Calculated properties

Compound, Space group, Case, measured, Method, Remark, Result
CuNiAl12, "R-3, no. 148", -, -, DFT (PBEsol), -, average DOS within approximately ±0.4 eV of the Fermi level 0.399 states/eV per atom
PtV2S6, "C2/m, no. 12", P = 6 GPa, -, r2SCAN+D3(BJ), -, longest V–X distance (X = first-shell neighbor) 2.442 angstrom; (V − V_0)/V_0 -9.111 %
TiCo6Pt5, "Cmmm, no. 65", -, -, SevenNet-l3i5 (machine-learned potential), -, volume 13.4 Å³ per atom
C16H16N2S4, "P-1, no. 2", P = 4 GPa, -, HSE06+D3, -, longest S–X distance (X = first-shell neighbor) 1.775 angstrom; (V − V_0)/V_0 -18.42 %
SrVS3, "Pm-3m, no. 221", lattice parameters set to SrSiS3 values, -, MACE-MPA-0 (machine-learned potential), -, Voigt–Reuss–Hill shear modulus 16.02 GPa; Hill-averaged Young's modulus 44.44 GPa; C11 84.76 GPa; C12 56.30 GPa; C44 17.33 GPa; ν_H 0.387
Au2HgSiSe4, "Pmn2_1, no. 31", -, -, r2SCAN meta-GGA, doubtful, directional harmonic mean hole mass ⟨1/m_h*⟩⁻¹ 0.757 m_0
MoNi5Al4, P4/mmm, +1.5% biaxial strain in the (001) plane, -, MS2, -, average DOS within approximately ±0.2 eV of the Fermi level 0.639 states/eV per atom
AsSb, P63mc, -, -, LDA (VWN), doubtful: it includes the strain energy of another functional's geometry, relative energy E_rel (reference: C2/m structure) 189.9 meV atom⁻¹
Ni2In3, "P-3m1, no. 164", -2.4% [0001] uniaxial strain, unstrained Ni2In3 (P-3m1): volume 17.65 Å³/atom (diffraction), CHGNet 0.3.0 (machine-learned potential), -, volume 18.1 Å³ per atom
Cu2In2S3Te, "C2, no. 5", P = 2 GPa, -, MACE-MPA-0+D3(BJ) (machine-learned potential), -, volume 22.4 Å³ per atom
Ti3NiTe6, "R-3, no. 148", -, -, DFT (PBEsol), -, volume 22.7 Å³ per atom
LiBrF6, "R-3m, no. 166", -, -, AM05, -, volume 16.9 Å³ per atom
NaScTi2O6, "R3, no. 146", lattice parameters set to NaScPb2O6 values, -, SevenNet-l3i5+D3(BJ) (machine-learned potential), -, C11 29.66 GPa; C12 104.2 GPa; C13 -28.52 GPa; C33 68.65 GPa; C44 -22.32 GPa
ordered Ge1.5Si1.5C2, "R3m, no. 160", P = 2 GPa, -, rev-vdW-DF2, -, volume 13.0 Å³ per atom
ZrIr2Si, "Cmcm, no. 63", -, -, vdW-DF-cx, doubtful: it includes the strain energy of another functional's geometry, formation energy -0.96 eV per atom
V3As2, "P4/m, no. 83", -, -, DFT (PBEsol), -, average DOS within approximately ±0.4 eV of the Fermi level 0.821 states/eV per atom; near-E_F spin polarization 9.86 %; max. atomic spin moment m_s 0.959 μB
PtNi7, P-6m2, on the lattice of CoNi7, -, HSE06 hybrid DFT, -, theoretical band gap 0.00 eV
Mo2Co2Al, "Immm, no. 71", -, -, EAM (force field), doubtful: the cell is unstable against strain in DFT, bulk modulus B 191 GPa
InGa3P2Sb2, "Cmm2, no. 35", lattice parameters set to InAl3P2Sb2 values, -, HSE06 hybrid DFT, -, theoretical band gap 0.48 eV
C18H10Cl2N2O4, "P2_1/c, no. 14", P = 2 GPa, -, r2SCAN+D3(BJ), -, lattice parameter along the a axis 11.99 angstrom; lattice constant b 3.480 angstrom; calculated density 1.975 g cm⁻³; average nearest-neighbour interatomic distance 1.200 angstrom; (V − V_0)/V_0 -9.322 %
C3H6N2S, P21/c, at 2 GPa, "C3H6N2S (P21/c) at ambient pressure: volume 9.55 Å³/atom (120 K, diffraction)", r2SCAN+D3(BJ), -, volume 8.3 Å³ per atom
CoIr2Ge4, C2/m, -, -, optPBE-vdW, -, average DOS within approximately ±0.2 eV of the Fermi level 0.394 states/eV per atom; near-E_F spin polarization -10.82 %; max. atomic spin moment m_s 0.435 μB
Cr3Pd, "Pm-3n, no. 223", -, -, DFT (PBEsol), -, longitudinal sound speed in the polycrystalline material 6.259 km s⁻¹; polycrystalline transverse sound velocity 2.761 km s⁻¹; θ_D^el 403.8 K
SnPt3S8, "C2/m, no. 12", lattice parameters set to SnPt3Se8 values, -, r2SCAN+D3(BJ), -, average nearest-neighbour interatomic distance 2.445 angstrom; ⟨d⟩ from the S site to its 3 NNs 2.481 angstrom